Q: What does r²SCAN give for Fe4Co3Al [R-3m]?
A: The ΔE_f is -0.23 eV per atom.

Q: What does r²SCAN give for LuThPd [Pnma]?
A: The ΔE_f is -0.51 eV per atom.

Q: What does r²SCAN+U give for KFeO2 [Cmcm]?
A: The ΔE_f is -1.79 eV per atom.
Experimentally, KFeO2 (Pbca) has a formation enthalpy of -691 kJ/mol, or -1.79 eV/atom (298 K, thermochemical tables).

Task: estimate the r²SCAN result for CsCaLuF6 [F-43m].
Answer: mass density 4.46 g cm⁻³, ΔE vs. competing phases 56 meV/atom and E_coh 5.37 eV per atom

Q: What does HSEsol give for CsBeAuS2 [Fmmm]?
A: The calculated band gap is 2.87 eV.

Task: estimate the r²SCANh result for Li2Mg3Zn2P4 [P-42m].
Answer: ΔE_f -0.65 eV per atom

Task: estimate the r²SCANh result for CuSO4 [C2/c].
Answer: maximum atomic magnetic moment μ_max 0.75 Bohr magnetons, magnetization 0.00 T and E(lowest non-FM order) − E(FM) 0.0 meV per magnetic atom
Experiment gives CuSO4 (Pnma) an ordered moment of 1 μB (for Cu, roughly, by neutron diffraction).

Q: What does r²SCAN+rVV10 give for Na2PdO3 [C2/m]?
A: The mean atomic volume is 10.9 Å^3/atom.

Q: What does r²SCAN give for Al2VO4 [Imma]?
A: The maximum atomic magnetic moment μ_max is 2.07 Bohr magnetons, the magnetization is 0.00 T and the E(lowest non-FM order) − E(FM) is -293 meV per magnetic atom.

Task: estimate the HSE result for Na15Lu15Cd2O32 [C2].
Answer: mass density 7.45 g cm⁻³

Q: What does r²SCAN+rVV10 give for MgAu8Sb [P4/m]?
A: The mass density is 16.02 g cm⁻³, the E_coh is 3.63 eV per atom and the DOS at the Fermi level is 0.29 per eV per atom.

Task: estimate the r²SCAN result for TlCoO2 [R32].
Answer: magnetization M 0.00 μB per atom

Task: estimate the r²SCAN+rVV10 result for BeGeAs2 [I-42d].
Answer: magnetization M 0.00 μB per atom

Task: estimate the r²SCAN+U result for Ca2Cr5O10 [P-1].
Answer: ΔE_f -2.58 eV per atom

Task: estimate the r²SCAN result for Hg4OF6 [Fd-3m].
Answer: ΔE_f -1.31 eV per atom

Q: What does r²SCAN give for Pt5InSi [P4/mmm]?
A: The mean atomic volume is 15.9 Å^3/atom.

Task: estimate the r²SCAN+U+rVV10 result for LiMnO2 [Cm].
Answer: mean atomic volume 9.2 Å^3/atom
Experiment gives LiMnO2 (Pmmn) a volume of 9.23 Å³/atom (diffraction).

Q: What does r²SCAN+rVV10 give for InBr [Fm-3m]?
A: The ΔE_f is -0.67 eV per atom.
Experimentally, InBr (TlI type, Cmcm) has a formation enthalpy of -175 kJ/mol.

Task: estimate the r²SCAN+U result for Cs3NiO2(O2)2 [C2/m].
Answer: ΔE_f -1.10 eV per atom

Q: What does r²SCAN+rVV10 give for KNaY2Te4 [R-3m]?
A: The ΔE_f is -1.62 eV per atom.

Q: What does r²SCAN give for LiCuSbO4 [Imma]?
A: The mean atomic volume is 11.4 Å^3/atom.

Task: estimate the HSE result for LiPrS2 [I41/amd] (remark: 4f levels left out).
Answer: calculated band gap 2.71 eV

Task: estimate the r²SCAN+D4 result for (PHICl)(PHI2) [P1].
Answer: mean atomic volume 27.9 Å^3/atom

Q: What does r²SCAN+rVV10 give for SrEuS2 [P4/mmm]?
A: The ΔE_f is -2.47 eV per atom.

Q: What does r²SCAN+D4 give for SCl4F2 [I-4]?
A: The mass density is 2.10 g cm⁻³ and the ΔE vs. competing phases is 210 meV/atom.

Q: What does HSE give for anticotunnite Li2S?
A: The calculated direct gap E_g^dir is 5.15 eV.

Q: What does r²SCAN give for Mn6Fe3Ga [I41md] (remark: the magnetic order is undecided)?
A: The maximum atomic magnetic moment μ_max is 3.78 Bohr magnetons, the magnetization is 0.57 T, the Fermi-level spin polarization magnitude is 15 % and the E(lowest non-FM order) − E(FM) is -101 meV per magnetic atom.

Task: estimate the HSEsol result for SrHg2ZnO4 [I222].
Answer: mean atomic volume 15.4 Å^3/atom

Q: What does r²SCAN give for CeB2C2 [P4/mbm]?
A: The maximum atomic magnetic moment μ_max is 0.80 Bohr magnetons, the magnetization is 0.00 T, the Fermi-level spin polarization magnitude is 0.0 % and the E(lowest non-FM order) − E(FM) is -8 meV per magnetic atom.
As measured, CeB2C2 (P4/mbm) has an ordered moment of 1.5 μB (for Ce, 4.7 K, neutron powder diffraction).

Task: estimate the HSE result for fluorite-type MnF2.
Answer: lowering of the HSE06 energy gap when all spins are set parallel 0.69 eV and HSE06 electronic gap with all magnetic moments aligned parallel 4.62 eV

Q: What does AFQMC on cohesion (with the RPA's size correction) give for BeSiN2 [P-4m2]?
A: The atomisation energy per atom calculated with AFQMC is 5.89 eV per atom and the relative correlation contribution to the cohesive energy is 33 %.

Task: estimate the r²SCAN result for ScNbGe [Pnma].
Answer: mean atomic volume 18.9 Å^3/atom